First-principles data

We ran r2SCAN on YBi₃O₆ (space group Ia3̄) and found that its incompressibility is 129 GPa. When Fe₂Co₂Al (space group R3̄m) is calculated with r2SCAN, the incompressibility is 175 GPa. We ran r2SCAN on HfIrSn (space group P6̄2m) and found that its incompressibility is 180 GPa. When L10 silver antimony ditelluride is calculated with r²SCAN+rVV10, the incompressibility is 60 GPa. Experimentally, AgSbTe2 (rocksalt (B1), disordered Ag/Sb, Fm-3m) has a bulk modulus of 45 GPa (powder, 300 K, high-pressure X-ray diffraction). We ran r²SCAN+rVV10 on Pd₂Te₃ (space group R3̄m) and found that its incompressibility is 66 GPa. When C-type gallium metaphosphate is calculated with r2SCAN, the incompressibility is 66 GPa. We ran r²SCAN+U on Li₂CoF₄ (space group Imma) and found that its incompressibility is 66 GPa. We ran r2SCAN on Y2Zn17 (space group R-3m) and found that its incompressibility is 95 GPa.